First-principles data

Calculations on La<sub>3</sub>CoSn (Pm-3m, #221) with PET-OMat-S (machine-learned potential) (remark: without LO-TO splitting) yield a highest-frequency Γ mode without LO–TO splitting of 126 cm⁻¹.

Calculations on YAlSbAsO8 (I-4m2) with PBEsol (remark: without LO-TO splitting) yield a highest-frequency Γ mode without LO–TO splitting of 944 cm⁻¹.

With r²SCAN, we obtain for Nb<sub>3</sub>N (P-6m2, #187) (remark: doubtful; without LO-TO splitting) a highest-frequency Γ mode without LO–TO splitting of 551 cm⁻¹.

With PBEsol, we obtain for BaAuZn<sub>3</sub> (I4mm, #107) (remark: without LO-TO splitting) a highest-frequency Γ mode without LO–TO splitting of 160 cm⁻¹.

Calculations on SrPt<sub>2</sub>Al<sub>9</sub> (P6/mmm, #191) with PBEsol (remark: without LO-TO splitting) yield a highest-frequency Γ mode without LO–TO splitting of 509 cm⁻¹.

With PBEsol, we obtain for NiInSn (I4/mmm, #139) (constrained to the NiAuSn lattice) (remark: without LO-TO splitting) a highest-frequency Γ mode without LO–TO splitting of 227 cm⁻¹.

Calculations on CO (Pnma, #62) with rVV10 (remark: without LO-TO splitting) yield a highest-frequency Γ mode without LO–TO splitting of 2107 cm⁻¹. Measurements on CO (P213) find a highest zone-centre phonon of 2139 cm⁻¹ (Raman scattering).

With PBEsol, we obtain for MgYAu<sub>2</sub>Ga<sub>2</sub> (P-3m1, #164) (remark: without LO-TO splitting) a highest-frequency Γ mode without LO–TO splitting of 244 cm⁻¹.

Calculations on stannite Cu<sub>2</sub>ZnSnS<sub>4</sub> (+3% strain applied along the [100] axis) with PBEsol (remark: without LO-TO splitting) yield a highest-frequency Γ mode without LO–TO splitting of 339 cm⁻¹. In experiments on unstrained Cu2ZnSnS4 (I-4), the highest zone-centre phonon is 352 cm⁻¹ (single crystal, polarised Raman scattering).

With SevenNet-0 (machine-learned potential), we obtain for ordered Rb<sub>2</sub>Te<sub>0.5</sub>Se<sub>0.5</sub> (P4/mmm, #123) (remark: without LO-TO splitting) a highest-frequency Γ mode without LO–TO splitting of 80 cm⁻¹.

Calculations on Mg<sub>2</sub>ScPd<sub>2</sub> (C2/m, #12) (+0.8% strain applied along the [001] axis) with PBEsol (remark: without LO-TO splitting) yield a highest-frequency Γ mode without LO–TO splitting of 280 cm⁻¹.

With PBEsol, we obtain for Pd<sub>5</sub>Pt (P4/mmm, #123) (remark: without LO-TO splitting) a highest-frequency Γ mode without LO–TO splitting of 224 cm⁻¹.

Calculations on ordered In<sub>0.8</sub>Ga<sub>0.2</sub>P<sub>0.2</sub>As<sub>0.8</sub> (R3m, #160) (+4.5% (0001) biaxial strain) with PBEsol (remark: without LO-TO splitting) yield a highest-frequency Γ mode without LO–TO splitting of 326 cm⁻¹.

With SevenNet-0 (machine-learned potential), we obtain for MnNiCu<sub>2</sub> (I4/mmm, #139) (remark: without LO-TO splitting) a highest-frequency Γ mode without LO–TO splitting of 218 cm⁻¹.

Calculations on BaTiO3 (P21/m) with r²SCAN (remark: without LO-TO splitting) yield a highest-frequency Γ mode without LO–TO splitting of 820 cm⁻¹. As measured, BaTiO3 (P4mm) has a highest zone-centre phonon of 515 cm⁻¹ (single crystal, Raman).

With SevenNet-l3i5 (machine-learned potential), we obtain for ZrTiAg (P4/mmm, #123) (remark: without LO-TO splitting) a highest-frequency Γ mode without LO–TO splitting of 240 cm⁻¹.

With PBEsol, we obtain for ordered GaP<sub>0.5</sub>Sb<sub>0.5</sub> (R3m, #160) (-1.2% (0001) biaxial strain) (remark: without LO-TO splitting) a highest-frequency Γ mode without LO–TO splitting of 354 cm⁻¹.

Calculations on LiO (P4<sub>2</sub>/mnm, #136) (+0.8% strain applied along the [100] axis) with HSE06 (remark: without LO-TO splitting) yield a highest-frequency Γ mode without LO–TO splitting of 941 cm⁻¹. Experiment gives unstrained LiO (P63/mmc) a highest zone-centre phonon of 790 cm⁻¹ (powder, Raman).

With r²SCAN, we obtain for Mg2LaTaO6 (R-3) (remark: without LO-TO splitting) a highest-frequency Γ mode without LO–TO splitting of 775 cm⁻¹.

With r²SCAN, we obtain for In4AsSb3 (Pmm2) (+2% biaxial strain in the (001) plane) (remark: doubtful: differences from other cells or methods may come from unequal k-meshes, smearings or other settings; without LO-TO splitting) a highest-frequency Γ mode without LO–TO splitting of 197 cm⁻¹.

With PBEsol, we obtain for BaAlZn<sub>2</sub>Ga<sub>2</sub> (P-3m1, #164) (remark: without LO-TO splitting) a highest-frequency Γ mode without LO–TO splitting of 191 cm⁻¹.

Calculations on WC-type ZrTe (+2.4% (10-10) biaxial strain) with PBEsol (remark: without LO-TO splitting) yield a highest-frequency Γ mode without LO–TO splitting of 198 cm⁻¹.

With HSE06, we obtain for NiAu (P4/nmm, #129) (8 GPa) (remark: doubtful: the cell isn't fully relaxed; without LO-TO splitting) a highest-frequency Γ mode without LO–TO splitting of 258 cm⁻¹.

Calculations on Co<sub>2</sub>Fe (C2/c, #15) with PBEsol (remark: without LO-TO splitting) yield a highest-frequency Γ mode without LO–TO splitting of 309 cm⁻¹.

Calculations on Sc<sub>3</sub>Cu<sub>2</sub>Zn (P4/mmm, #123) (-1% strain applied along the [110] axis) with HSE06 (remark: without LO-TO splitting) yield a highest-frequency Γ mode without LO–TO splitting of 234 cm⁻¹.

With HSE06, we obtain for Sr2Li2SiGe (P4mm) (remark: without LO-TO splitting) a highest-frequency Γ mode without LO–TO splitting of 366 cm⁻¹.

Calculations on RbScO<sub>2</sub> (P6<sub>3</sub>/mmc, #194) (+2% axial strain along [1-100] at fixed cross-section) with PET-OMAD-S (machine-learned potential) (remark: without LO-TO splitting) yield a highest-frequency Γ mode without LO–TO splitting of 581 cm⁻¹.

Calculations on MgGa<sub>2</sub>GeN<sub>4</sub> (I-42m, #121) with HSE06 (remark: without LO-TO splitting) yield a highest-frequency Γ mode without LO–TO splitting of 745 cm⁻¹.

Calculations on Mg<sub>2</sub>CdHgZn<sub>2</sub>Te<sub>6</sub> (P2, #3) (+1.2% (001) biaxial strain) with r²SCAN (remark: without LO-TO splitting) yield a highest-frequency Γ mode without LO–TO splitting of 258 cm⁻¹.

With r²SCAN, we obtain for LaYMo2N6 (Pm) (+1.2% uniaxial strain along [001]) (remark: without LO-TO splitting) a highest-frequency Γ mode without LO–TO splitting of 943 cm⁻¹.

With PBEsol, we obtain for CdGaAlSe<sub>3</sub>Te (P1, #1) (constrained to the CdInAlSe<sub>3</sub>Te lattice) (remark: without LO-TO splitting) a highest-frequency Γ mode without LO–TO splitting of 345 cm⁻¹.

Calculations on CdLa3O (Pm-3m) (+2% uniaxial strain along [110]) with PET-MAD-S 1.6 (machine-learned potential) (remark: without LO-TO splitting) yield a highest-frequency Γ mode without LO–TO splitting of 323 cm⁻¹.